Calculations on AlSb (space group I-4m2) with DFT-r2SCAN (remark: doubtful: it includes the strain energy of another functional's geometry) yield a ΔH_f of 0.11 eV/atom. In experiments on AlSb (F-43m), the formation enthalpy is -50.4 kJ/mol (298 K, tabulated standard enthalpy).
With MACE-MPA-0 (machine-learned potential), we obtain for Li2NbO6Sb (space group R-3) a ΔH_f of -2.22 eV/atom.
Calculations on LuSc3Os8 (space group P3m1) with DFT-PBEsol yield a ΔH_f of -0.36 eV/atom.
Calculations on tellurium(VI) oxide (space group R-3c) with MACE-MPA-0 (machine-learned potential) yield a ΔH_f of -1.01 eV/atom. In experiments on TeO3 (R-3c), the formation enthalpy is -348 kJ/mol (298 K).
Calculations on Cu5Mg3 (space group Amm2) with DFT-PBEsol yield a ΔH_f of -0.02 eV/atom.
Calculations on NbO15Ta5 (space group P1) with DFT-PBEsol yield a ΔH_f of -2.82 eV/atom.
Calculations on SnSi2 (space group I4/mmm) with DFT-PBEsol yield a ΔH_f of 0.30 eV/atom.
With PBE+D3(BJ), we obtain for a sheet of ordered Bi2S0.5Se2.5 (space group Pm) (thickness 1 layer) a ΔH_f of -0.33 eV/atom.
Calculations on AgMo4 (space group Fmmm) with PET-OMat-S (machine-learned potential) yield a ΔH_f of 0.19 eV/atom.
With DFT (LDA), we obtain for ordered MoZr0.5Ti0.5O4 (space group C222) (remark: doubtful: it includes the strain energy of another functional's geometry) a ΔH_f of -2.83 eV/atom.
Calculations on a sheet of ordered Sn0.75Ge0.25Se2 (space group P2/m) (thickness 1 layer) with revPBE+D3(BJ) (remark: doubtful: it includes the strain energy of another functional's geometry) yield a ΔH_f of -0.18 eV/atom.
Calculations on PtSe4Sn (space group P2/m) with PET-MAD-S 1.6 (machine-learned potential) (remark: doubtful: it includes the strain energy of another functional's geometry) yield a ΔH_f of -0.41 eV/atom.
Calculations on ordered In0.5Ga0.5ScO3 (space group R3) with DFT-PBEsol yield a ΔH_f of -2.65 eV/atom.
Calculations on Ir2Al9 (space group P21/c) with DFT-PBE yield a ΔH_f of -0.52 eV/atom.
With PET-OMAD-S+D3(BJ) (machine-learned potential), we obtain for sulvanite-type copper tantalum sulfide a ΔH_f of -0.61 eV/atom.
Calculations on cuprite (red copper oxide) with DFT-r2SCAN (remark: doubtful) yield a ΔH_f of -0.51 eV/atom. In experiments on it, the formation enthalpy is -168.6 kJ/mol (cubic).
Calculations on a sheet of Sb2Ge3O9 (space group P63/m) (1 layer) with DFT (LDA) yield a ΔH_f of -1.56 eV/atom.
With MACE-MPA-0 (machine-learned potential), we obtain for MoN2Ta (space group Imm2) a ΔH_f of -0.70 eV/atom.
With DFT-r2SCAN, we obtain for ordered In0.5Al0.5As (space group Cm) a ΔH_f of -0.49 eV/atom.
With DFT-r2SCAN, we obtain for C3Mo2W (space group P-6m2) a ΔH_f of -0.21 eV/atom.
With DFT-PBE, we obtain for thallium arsenic selenide (space group R3m) (remark: doubtful: it includes the strain energy of another functional's geometry) a ΔH_f of -0.30 eV/atom.
With MACE-MPA-0 (machine-learned potential), we obtain for NiPd (space group P-6m2) a ΔH_f of 0.09 eV/atom.
Calculations on BiSbSeTe2 (space group R3m) with DFT (LDA) yield a ΔH_f of -0.18 eV/atom.
Calculations on a sheet of Ga2TeSe (space group R3m) (1 layer) with DFT (LDA) (remark: doubtful: it includes the strain energy of another functional's geometry) yield a ΔH_f of -0.38 eV/atom.